First-principles data

LDA (VWN) gives MnCr3Hf2 in R-3m a density of states within about 0.2 eV of the Fermi level of 0.728 states/eV per atom.

r2SCAN+D3(BJ) predicts that HgLaO6I in P312 has a formation energy of -1.4 eV/atom.

BLYP gives RuNiSi2 in P4mm a density of states within about 0.2 eV of the Fermi level of 0.496 states/eV per atom and a mean Fermi velocity of 2.486 10⁵ m/s.

In the lab, PbTiO3 (P4mm) shows a volume of 12.66 Å³/atom (90 K, diffraction). DFT-PBEsol predicts that tetragonal PTO has a volume of 13 Å³/atom.

DFT-r2SCAN predicts that Mg2SeTe in P3m1 (strained +2.25% in shear between [0001] and [1-100]) (remark: without LO-TO splitting) has a highest zone-center phonon frequency of 296 cm-1.

HSE06+D3 predicts that TeSe2 in R-3m ([1-100] axis strained uniaxially by +0.5%) has a volume of 28 Å³/atom.

PET-OMAD-S (machine-learned potential) predicts that LiBeAs in P63mc (remark: without LO-TO splitting) has a highest zone-center phonon frequency of 505 cm-1.

DFT-r2SCAN predicts that LiNaLa2Sr2S2Se4 in Amm2 has a static dielectric constant of 16.

DFT-r2SCAN gives chalcopyrite CdSiAs2 in I-42d (+2% biaxial strain in the (100) plane, other dimensions held) an energy relative to the unstrained cell of 8.659 meV/atom and a mean in-plane stress, positive in tension of 2.767 GPa.

PBEsol+SOC predicts that MnMg3O4 in Pm-3m has a largest spin moment on one atom of 4.249 μB and a largest orbital moment on one atom, in size of 0.002 μB.

WC predicts that Sn4CuPd2 in R-3m (strained +1.8% in shear between [0001] and [1-100]) has a density of states within about 0.2 eV of the Fermi level of 0.374 states/eV per atom, an energy relative to the unstrained cell of 0.843 meV/atom and a shear stress of 0.722 GPa.

DFT-r2SCAN predicts that HgBe4S5 in I-4m2 has a volume of 16 Å³/atom.

DFT-PBEsol gives Fe2CrCSn in P4/mmm a density of states within about 0.2 eV of the Fermi level of 0.913 states/eV per atom, a spin polarisation near the Fermi level of -10.29 %, a shear modulus (Hill average) of 114.5 GPa, a Young's modulus (Hill average) of 287.9 GPa, an elastic constant C11 of 364.1 GPa and an elastic constant C12 of 71.29 GPa.

DFT-HSE06 gives Ba5SSe4 in Immm a theoretical band gap of 2.9 eV.

DFT-PBEsol gives Pt2HfSi2 in I4/mmm a formation energy of -0.8 eV/atom.

PET-OMat-S (machine-learned potential) predicts that MgCdZn3S5 in R3m (+1% biaxial strain in the (0001) plane) has an energy relative to the unstrained cell of 1.564 meV/atom and a mean in-plane stress, positive in tension of 1.132 GPa.

DFT (LDA) gives Sn2BeMgP2As2 in P1 (ε_biax = +2% in the (001) plane) a theoretical band gap of 0.6 eV.

DFT-PBEsol predicts that MnV2 in I4/mmm (ε_biax = -0.5% in the (110) plane) has a volume of 12 Å³/atom.

DFT-HSE06 predicts that AlBP2 in R3m (under an applied pressure of 6 GPa) has a theoretical smallest direct gap of 2.554 eV.

DFT-PBEsol gives Al2Ag3Cu3 in P-62m an elastic constant C33 of 211.2 GPa, an elastic constant C44 of 55.00 GPa, a Poisson's ratio (Hill average) of 0.305, a longitudinal speed of sound in a polycrystal of 4.980 km/s, a transverse speed of sound in a polycrystal of 2.636 km/s and an elastic Debye temperature of 361.6 K.

DFT-r2SCAN gives GaZn2AgSe4 in I-42m (uniaxial ε_[110] = +2.4%, ε⊥ = 0) (remark: without LO-TO splitting) a highest zone-center phonon frequency of 240 cm-1.

DFT (LDA) gives Al4NiLaGe2 in R-3m a density of states within about 0.2 eV of the Fermi level of 0.239 states/eV per atom.

DFT-PBEsol gives CuNbTiHf in P4mm a density of 9.571 g/cm³, a mean distance to the nearest neighbour of 2.750 Å, a lattice constant a of 3.256 Å, a lattice constant c of 6.263 Å and a mean distance from the Cu site to its 14 nearest neighbours of 2.958 Å.

DFT-HSE06 predicts that SnZn2AuBa in I4mm (remark: without LO-TO splitting) has a highest zone-center phonon frequency of 157 cm-1.

DFT-HSE06 predicts that Cu2CdSiSSe3 in Cm (+1.6% uniaxial strain along [100]) has a longest distance from Cd to its first shell of neighbours of 2.692 Å and a mean transverse strain of -0.544 %.

DFT-PBEsol gives GaHg2CuS4 in I-4 (remark: without LO-TO splitting) a highest zone-center phonon frequency of 338 cm-1.

DFT-HSE06 predicts that ZrSiSb2 in Amm2 has a theoretical band gap of 0.0 eV.

DFT-PBEsol gives Sn2Li2KCsS4 in Cm a lowest optical phonon at the zone centre (negative if imaginary) of 24.30 cm⁻¹.

SCAN predicts that Cu2YMg in Fm-3m has a volume of 18 Å³/atom.

DFT-PBEsol gives CsKBrI in R3m (+2% uniaxial strain along [0001]) a theoretical smallest direct gap of 3.760 eV.

DFT-PBEsol predicts that Ba2SeS2 in C2/m (remark: doubtful: the cell and its end members may not have kept one structure) has an energy of mixing from Ba2Se3 and Ba2S3 in the P-1 structure of -37.58 meV/atom.

DFT-r2SCAN predicts that MoLi3O3F3 in R3 (under an applied pressure of 3 GPa) has a change in volume of -3.990 %.